Q: What does PBEsol give for the niobium vanadium oxide NbVO5 in Cm (+1.6% biaxial strain in the (001) plane)?
A: The orientationally averaged effective hole mass (harmonic average) is 2.108 mₑ, the strain energy is 6.580 meV per atom and the mean in-plane stress (negative in compression) is 5.206 GPa.

Q: What does PET-MAD-S 1.6 (machine-learned potential) give for the hafnium sulfide HfS2 in P2_1/c (remark: without LO-TO splitting)?
A: The ω_max(Γ) is 414 cm-1.
Experiment gives HfS2 (1T, P-3m1) a highest zone-centre phonon of 337.4 cm⁻¹ (single crystal, 300 K, Raman scattering).

Task: estimate the PBEsol result for A15 SnZr3 in Pm-3n.
Answer: ΔEf -0.4 eV atom⁻¹

Task: estimate the PBEsol result for Ba2PbO4 in Pbam (remark: doubtful).
Answer: calculated density 7.383 g/cm3
Experiment gives Ba2PbO4 (tetragonal, I4/mmm) a density of 7.34 g/cm³.